Simulation summary

| compound | symmetry | case | measured | functional | remark | result |
|---|---|---|---|---|---|---|
| wurtzite gallium phosphide | P6_3mc | external pressure of 0.5 GPa | GaP (P63mc): band gap = 2.19 eV (nanostructure, film, 10 K, photoluminescence excitation) | HSE | - | theoretical smallest direct gap 2.217 eV |
| Ta3Cr | P4/mmm | -1% biaxial strain parallel to (100) | - | GGA-PBEsol | - | density of electronic states g(E) within roughly 0.2 eV on either side of the Fermi level 1.191 states/eV per atom; average Fermi velocity 4.611 10⁵ m/s; strain energy 2.686 meV atom⁻¹; ⟨σ∥⟩ (tension positive) -2.686 GPa |
| ZrCuPdAl | F-43m | - | - | rev-vdW-DF2 | doubtful: it includes the strain energy of another functional's geometry | formation energy -0.6 eV/atom |
| WMo | Fd-3m | - | - | PET-MAD-S 1.6 (machine-learned potential) | - | volume 16 Å^3/atom |
| TiZr4 | I4/m | - | - | HSE | - | wavenumber of the lowest-lying optical phonon at the Brillouin zone centre (negative if imaginary) 82.98 cm^-1 |
| Ta2Ru2VN5 | P-6m2 | - | - | PBEsol+DMFT | - | theoretical energy band gap 0.0 eV |
| Hf2RuN | Immm | - | - | GGA-PBEsol | - | incompressibility 177 GPa |
| TiAg | Pmma | - | TiAg (P4/mmm): volume = 17.17 Å³/atom (diffraction) | HSE | - | volume 17 Å^3/atom |
| WNi2 | Immm | - | - | HSE | - | wavenumber of the lowest-lying optical phonon at the Brillouin zone centre (negative if imaginary) 142.8 cm^-1 |
| Fe2Co | I4/mmm | at 4 GPa | - | HSE | - | wavenumber of the lowest-lying optical phonon at the Brillouin zone centre (negative if imaginary) 260.3 cm^-1 |
| MgCdHgTe3 | P-4m2 | - | - | r²SCAN | - | wavenumber of the lowest-lying optical phonon at the Brillouin zone centre (negative if imaginary) 19.43 cm^-1; mean phonon thermal conductivity κph at a temperature of 300 K 1.312 W/(m·K); lattice contribution to the thermal conductivity normal to the c axis at 300 K 1.515 W/(m·K); c-axis phonon thermal conductivity κph at T = 300 K 0.905 W/(m·K); average κL at 300 K (isotopically pure) 1.324 W/(m·K) |
| ZrNbRe2 | P4/mmm | strained +2.25% in shear between [100] and [001] | - | r²SCAN | - | wavenumber of the lowest-lying optical phonon at the Brillouin zone centre (negative if imaginary) 125.6 cm^-1 |
| CsBiSe2 | R3m | - | - | GGA-PBEsol | - | theoretical energy band gap 1.0 eV |
| CaAsPN4 | Cc | - | - | GGA-PBEsol | - | theoretical energy band gap 3.0 eV |
| CaAuF5 | P-1 | - | - | GGA-PBEsol | doubtful | hole effective mass mh* harmonically averaged over directions 4.672 m0 |
| Mg5SSeTe3 | R3m | - | - | r²SCAN | - | low-frequency dielectric constant 7 |
| dizirconium silicide (Zr2Si) | I4/mcm | - | volume = 19.29 Å³/atom (diffraction) | r²SCAN | - | volume 19 Å^3/atom |
| DyFe2O6 | P-31m | - | - | CHGNet 0.3.0 (machine-learned potential) | - | wavenumber of the lowest-lying optical phonon at the Brillouin zone centre (negative if imaginary) 43.85 cm^-1 |
| WAu2Ag | P4/mmm | - | - | GGA-PBEsol | without LO-TO splitting | highest phonon wavenumber at q = 0 (without LO–TO splitting) 170 cm^-1 |
| Ti3Al5 | Fmm2 | - | - | HSE | - | formation energy -0.2 eV/atom |
| LaPtAs | I4_1md | +3% biaxial strain parallel to (110) | - | SevenNet-0 (machine-learned potential) | without LO-TO splitting | highest phonon wavenumber at q = 0 (without LO–TO splitting) 166 cm^-1 |
| Zr3CuAu2Ga3Sn3 | P-1 | -2% biaxial strain in the (010) plane | - | r2SCAN+SOC | - | density of electronic states g(E) within roughly 0.4 eV on either side of the Fermi level 0.386 states/eV per atom |
| BaTa2Se6 | P-31m | - | - | BLYP | - | theoretical smallest direct gap 1.097 eV |
| monoclinic hafnium molybdate | C2/c | +2% biaxial strain in (001), no Poisson relaxation | - | r²SCAN | - | strain energy 8.220 meV atom⁻¹; ⟨σ∥⟩ (tension positive) 4.864 GPa |
| Sc3Zr2TiCo6 | Cmmm | +1.2% biaxial strain parallel to (001) | - | r²SCAN | doubtful | magnetization M 0.3 Bohr magnetons per atom |
| InAl4As3Bi2 | Imm2 | keeping the InAl4As3Sb2 lattice | - | r²SCAN | - | theoretical energy band gap 0.7 eV |
| W2Al | I4/mcm | - | - | PET-OMat-S (machine-learned potential) | - | volume 16 Å^3/atom |
| antimony trifluoride (SbF3) | Cmcm | - | - | r²SCAN | - | highest Γ-point phonon frequency of the simulation cell 513.5 cm^-1 |
| SrMgTl2 | Fm-3m | - | - | MACE-MPA-0 (machine-learned potential) | - | formation energy -0.3 eV/atom |
| La2AgAuIn2Ga4 | C2 | -0.8% biaxial strain in the (001) plane | - | vdW-DF-C09 | - | density of electronic states g(E) within roughly 0.2 eV on either side of the Fermi level 0.317 states/eV per atom |
| ZnLaLuSiO6 | R3 | - | - | DD-r2SCANH | - | theoretical smallest direct gap 7.602 eV |
| HfGaAs | P4/nmm | - | - | HSE12s | - | theoretical energy band gap 0.0 eV |